Simulation summary

When lead hafnium oxide (PbHfO₃) in R3c, #161 is calculated with DD-r²SCANH with spin-orbit coupling, the theoretical electronic band gap is 4.25 eV. Experiment gives PbHfO3 (perovskite, Pbam) a band gap of 3.4 eV (optical measurement).